trigonal CaLi2Pb2Y [P-3m1] | r²SCAN | density of states within about 0.2 eV of the Fermi level: 0.427 states/eV per atom
2H-tantalum disulfide [P6_3/mmc], uniaxial ε_[1-100] = +2.4%, ε⊥ = 0 | HSE06+D3(BJ) | density of states within about 0.2 eV of the Fermi level: 0.618 states/eV per atom | energy relative to the unstrained cell: 7.253 meV/atom | uniaxial stress, positive in tension: 5.199 GPa
cubic AsNiZn [F-43m] | HSE | formation energy: -0.30 eV per atom
monoclinic C2I4O2Pt2 [C2/c], -0.75% biaxial strain parallel to (001) | optB88-vdW (remark: doubtful) | mean electron effective mass: 1.93 electron masses
hexagonal AlHS [P-6m2] | GGA-PBEsol | volume: 10.9 Å³ per atom
tetragonal In5Sn3 [P4/mmm] | optB88-vdW | formation energy: 0.04 eV per atom
hexagonal ordered W0.5Mo0.5Se2 [P-6m2], P-6m2-ordered, unlike-pair fraction 0% | HSE06+D3 | volume: 20.2 Å³ per atom
rhombohedral ordered In0.8Ga0.2P0.2Sb0.8 [R3m] | r²SCAN | theoretical band gap: 0.00 eV
triclinic C16H22Br6F2P2Sn [P-1] | rVV10 | volume: 13.3 Å³ per atom
C26H17F2NO4 [P-1], at 6 GPa | SevenNet-0+D3(BJ) (machine-learned potential) | volume: 7.7 Å³ per atom [expt.: C26H17F2NO4 (P-1) at ambient pressure: volume = 10.11 Å³/atom (173 K, diffraction)]
rhombohedral Al3N7Y4 [R3m] | r²SCAN | formation energy: -1.48 eV per atom
HfTa5Si4 [P4/m] | HSE | density of states within about 0.2 eV of the Fermi level: 0.370 states/eV per atom
sudovikovite (platinum diselenide) | HSE06+D3(BJ) | density of states within about 0.2 eV of the Fermi level: 0.066 states/eV per atom
tetragonal CoCuLa2Mg [P4/mmm], lattice parameters set to MgLa2CoAg values | r²SCAN | density of states within about 0.2 eV of the Fermi level: 0.618 states/eV per atom | largest spin moment on one atom: 0.000 μB
V4Mo3 [R-3m] | MACE-MPA-0 (machine-learned potential) | lowest optical phonon at the zone centre (negative if imaginary): 168.4 cm⁻¹
trigonal Ge2In2TiV3 [P3m1] | GGA-PBEsol | formation energy: 0.07 eV per atom
trigonal Ge3S2Se2Te2 [P3m1] | HSE06+D3(BJ) | theoretical band gap: 0.00 eV
ScPbIO6 [P312] | HSE | onset of strong absorption (10 per μm): 4.072 eV | reflectance at 589 nm: 11.59 % | refractive index at 589 nm: 2.033 | extinction coefficient at 589 nm: 0.000 | refractive index at 193 nm: 2.455 | extinction coefficient at 193 nm: 0.776
orthorhombic C4H3F2N [Pbca] | evGW0@PBEsol | theoretical smallest direct gap: 6.182 eV
rhombohedral AsB2Sb [R3m] | r²SCAN | bulk modulus: 118 GPa
Mg3Cd2ZnS6 [P3m1] | MACE-MPA-0+D3(BJ) (machine-learned potential) (remark: without LO-TO splitting) | highest zone-center phonon frequency: 384 cm⁻¹
cubic chromium disulfide [Pa-3] | HSE | net magnetic moment: 0.69 μB per atom
hexagonal Al3Fe2Hf3Rh [P-62m] | r2SCAN+rVV10 | volume: 15.6 Å³ per atom
rhombohedral C3Ga2Nb5 [R-3m] | MACE-MPA-0 (machine-learned potential) | bulk modulus: 201 GPa